HfTa2 [Fd-3m, no. 227] by r2SCAN → density 15.07 g/cm³, mean distance to the nearest neighbour 2.920 Å, lattice constant a 7.809 Å, mean distance from the Ta site to its 6 nearest neighbours 2.761 Å
LaAlPAs [P3m1, no. 156] by PBEsol → density 4.040 g/cm³, mean distance to the nearest neighbour 2.547 Å, lattice constant a 4.143 Å, lattice constant c 7.514 Å, mean distance from the La site to its 4 nearest neighbours 2.836 Å
SbTaC2 [P3m1, no. 156] by PBE+D3(BJ) → density 8.017 g/cm³, mean distance to the nearest neighbour 2.107 Å, lattice constant a 3.417 Å, lattice constant c 20.08 Å, mean distance from the Sb site to its first shell of neighbours 2.182 Å
BaFe2ZrO6 [R3, no. 146] by PBE → density 5.706 g/cm³, mean distance to the nearest neighbour 2.041 Å, lattice constant a 5.507 Å, lattice constant c 14.50 Å, mean distance from the Ba site to its 3 nearest neighbours 2.620 Å
lithium tantalate (LiTaO3) [R3, no. 146], R3 ordered phase, 61% dissimilar pairs by PBE → density 6.571 g/cm³, mean distance to the nearest neighbour 1.926 Å, lattice constant a 5.269 Å, lattice constant c 29.74 Å; vs experiment: LiTaO3 (3m, R3c): density = 7.45 g/cm³ (single crystal)
CoCuAg2 [P4/mmm, no. 123] by PBEsol → density 10.13 g/cm³, mean distance to the nearest neighbour 2.689 Å, lattice constant a 2.689 Å, lattice constant c 7.669 Å, mean distance from the Ag site to its 14 nearest neighbours 2.854 Å
Co2Si [Pnma], spins alternating (010) planes by PBE → density 7.625 g/cm³, mean distance to the nearest neighbour 2.304 Å; vs experiment: Co2Si (Pnma): density = 7.28 g/cm³ (273 K)
Sr2ZrTiO6 [P4/mmm], P4/mmm order with 33% unlike pairs by PBEsol → density 5.245 g/cm³, mean distance to the nearest neighbour 2.131 Å
Li2PbMgAsPO8 [P3, no. 143] by PBEsol → density 5.062 g/cm³, mean distance to the nearest neighbour 1.781 Å, lattice constant a 5.079 Å, lattice constant c 7.038 Å, mean distance from the Pb site to its 12 nearest neighbours 2.852 Å
Sr5Si3 [I4/mcm, no. 140] by PBEsol → density 3.491 g/cm³, mean distance to the nearest neighbour 3.056 Å, lattice constant a 7.969 Å, lattice constant c 15.65 Å, mean distance from the Sr site to its first shell of neighbours 3.490 Å; vs experiment: a = 8.089, c = 15.733 Å (298 K, diffraction)
InGa2AlO6 [R3, no. 146], R3 ordered phase, 50% dissimilar pairs by PBE → density 6.007 g/cm³, mean distance to the nearest neighbour 1.950 Å, lattice constant a 5.135 Å, lattice constant c 27.40 Å
CSi3 [P-4m2, no. 115] by PBE → density 2.674 g/cm³, mean distance to the nearest neighbour 2.072 Å, lattice constant a 3.447 Å, lattice constant c 5.032 Å, mean distance from the C site to its 4 nearest neighbours 2.002 Å